{"compound": "SrZrP2O8", "space_group": "C2/m", "system": "on the lattice of SrZrAs2O8", "method": "r2SCAN+D3(BJ)-ATM", "average high-frequency dielectric constant": 2.871, "mean long-wavelength refractive index": 1.694}
{"compound": "NaCa2PO", "space_group": "P4/mmm", "method": "SOGGA", "remark": "doubtful", "average high-frequency dielectric constant": 7.645, "mean long-wavelength refractive index": 2.765}
{"compound": "Ba3GeO5", "space_group": "P-43m, no. 215", "experiment": "Ba3GeO5 (tetragonal): refractive index 1.91 (at 589 nm, greatest principal value)", "method": "r2SCAN+D3(BJ)", "average high-frequency dielectric constant": 3.427, "mean long-wavelength refractive index": 1.851, "birefringence (n_e − n_o)": 0.000}
{"compound": "Br6KPb2Tl", "space_group": "R3, no. 146", "method": "SOGGA", "remark": "doubtful", "average high-frequency dielectric constant": 4.660, "mean long-wavelength refractive index": 2.159}
{"compound": "Ca2In4O3S5", "space_group": "Cm, no. 8", "method": "DFT-r2SCAN", "average high-frequency dielectric constant": 5.297, "mean long-wavelength refractive index": 2.302}
{"compound": "Bi2O6Te", "space_group": "Ccce, no. 68", "method": "DFT-PBEsol", "average high-frequency dielectric constant": 6.265, "mean long-wavelength refractive index": 2.503}
{"compound": "KO6Rb3SSe", "space_group": "P3m1, no. 156", "method": "DFT-r2SCAN", "average high-frequency dielectric constant": 2.479, "mean long-wavelength refractive index": 1.575, "birefringence (n_e − n_o)": -0.038}
{"compound": "hexagonal La2O3", "space_group": "P-3m1, no. 164", "system": "+3% [11-20] uniaxial strain, lateral dimensions fixed", "experiment": "unstrained La2O3 (P-3m1): electronic permittivity 4 (from refractive index squared), refractive index 1.89 (at 2000 nm)", "method": "r2SCAN+D3(BJ)-ATM", "average high-frequency dielectric constant": 4.433, "mean long-wavelength refractive index": 2.106}
{"compound": "Au2K2Te4Th", "space_group": "C2/m, no. 12", "method": "DFT-PBEsol", "remark": "doubtful", "average high-frequency dielectric constant": 8.700, "mean long-wavelength refractive index": 2.950}
{"compound": "ordered ZnS0.25Se0.5Te0.25", "space_group": "I-42m, no. 121", "system": "-2% axial strain in the [001] direction", "method": "DFT-PBEsol", "remark": "doubtful", "average high-frequency dielectric constant": 7.594, "mean long-wavelength refractive index": 2.756}
{"compound": "ordered BeZn2SeTe0.5S1.5", "space_group": "Cm, no. 8", "method": "DFT-PBEsol", "average high-frequency dielectric constant": 6.665, "mean long-wavelength refractive index": 2.582}
{"compound": "Ag2CaS4Sn", "space_group": "I-42m, no. 121", "method": "DFT-PBEsol", "remark": "doubtful", "average high-frequency dielectric constant": 6.819, "mean long-wavelength refractive index": 2.611}
{"compound": "Cd2InN4P", "space_group": "Pmn21, no. 31", "method": "EV93", "remark": "doubtful", "average high-frequency dielectric constant": 6.148, "mean long-wavelength refractive index": 2.479}
{"compound": "O3SrZr", "space_group": "P21/m, no. 11", "method": "r2SCAN+D3(BJ)-ATM", "average high-frequency dielectric constant": 3.104, "mean long-wavelength refractive index": 1.762}
{"compound": "HgWO4", "space_group": "C2/c", "method": "r2SCAN+D3(BJ)", "average high-frequency dielectric constant": 4.776, "mean long-wavelength refractive index": 2.186}
{"compound": "ordered SrZn0.5Cd0.5OTe", "space_group": "Cm, no. 8", "method": "DFT-PBEsol", "average high-frequency dielectric constant": 6.089, "mean long-wavelength refractive index": 2.468}
{"compound": "NaS2Y", "space_group": "P2/m, no. 10", "method": "DFT-PBEsol", "average high-frequency dielectric constant": 5.169, "mean long-wavelength refractive index": 2.273}
{"compound": "CsSnTlCl6", "space_group": "P312", "method": "DFT-PBEsol", "average high-frequency dielectric constant": 3.207, "mean long-wavelength refractive index": 1.791, "softest optical mode frequency at q = 0 (negative if unstable) [cm^-1]": -27.97}
{"compound": "Al2Ba2MgO6", "space_group": "R-3m, no. 166", "method": "DFT-PBEsol", "average high-frequency dielectric constant": 3.868, "mean long-wavelength refractive index": 1.967, "birefringence (n_e − n_o)": 0.022}
{"compound": "Ga2MgSe3Te", "space_group": "P1, no. 1", "method": "DFT-r2SCAN", "average high-frequency dielectric constant": 6.297, "mean long-wavelength refractive index": 2.509}
{"compound": "CdCsGaHgSe4", "space_group": "C2, no. 5", "method": "DFT-PBEsol", "remark": "doubtful", "average high-frequency dielectric constant": 6.636, "mean long-wavelength refractive index": 2.576}
{"compound": "BaO3Zr", "space_group": "I4/mcm, no. 140", "experiment": "BaO3Zr (Pm-3m): electronic permittivity 4", "method": "DFT-PBEsol", "average high-frequency dielectric constant": 4.942, "mean long-wavelength refractive index": 2.223, "birefringence (n_e − n_o)": 0.011}
{"compound": "ordered In0.5Al0.5P", "space_group": "R3m, no. 160", "system": "+3% biaxial (11-20) strain at constant perpendicular cell length", "experiment": "In0.5Al0.5P (alloy, F-43m): refractive index 2.9251 (film, at 1735.21 nm, spectroscopic ellipsometry at 1.735 µm)", "method": "DFT-PBEsol", "remark": "doubtful", "average high-frequency dielectric constant": 9.980, "mean long-wavelength refractive index": 3.159}
{"compound": "Ba4OP2", "space_group": "Cmce, no. 64", "system": "-0.5% (001) biaxial strain", "method": "DFT-r2SCAN", "remark": "doubtful", "average high-frequency dielectric constant": 7.007, "mean long-wavelength refractive index": 2.647}
{"compound": "O5PbSrZr", "space_group": "P-1, no. 2", "method": "DFT-PBEsol", "remark": "doubtful", "average high-frequency dielectric constant": 5.276, "mean long-wavelength refractive index": 2.297}
{"compound": "ordered MgTe0.5Se0.5", "space_group": "P4/mmm, no. 123", "method": "DFT-r2SCAN", "average high-frequency dielectric constant": 6.629, "mean long-wavelength refractive index": 2.575}
{"compound": "ordered Ba3Mg0.5Zn0.5O4", "space_group": "R32, no. 155", "method": "r2SCAN+D4", "average high-frequency dielectric constant": 3.921, "mean long-wavelength refractive index": 1.980, "birefringence (n_e − n_o)": 0.011}
{"compound": "I6InNa2Sb", "space_group": "R3, no. 146", "method": "DFT-PBEsol", "remark": "doubtful", "average high-frequency dielectric constant": 6.714, "mean long-wavelength refractive index": 2.591}
{"compound": "SrCaSn2Te2S2", "space_group": "P2/m", "method": "DFT-r2SCAN", "remark": "doubtful", "average high-frequency dielectric constant": 9.041, "mean long-wavelength refractive index": 3.007}
{"compound": "KNa2AuS2", "space_group": "Pnnm", "method": "DFT-PBEsol", "average high-frequency dielectric constant": 3.708, "mean long-wavelength refractive index": 1.925}
{"compound": "Li2CdSnTe3Se", "space_group": "Cm", "method": "DFT-PBEsol", "remark": "doubtful", "average high-frequency dielectric constant": 8.083, "mean long-wavelength refractive index": 2.843}
{"compound": "Al4S4TeSe", "space_group": "Imm2", "method": "DFT (LDA)", "average high-frequency dielectric constant": 5.591, "mean long-wavelength refractive index": 2.365}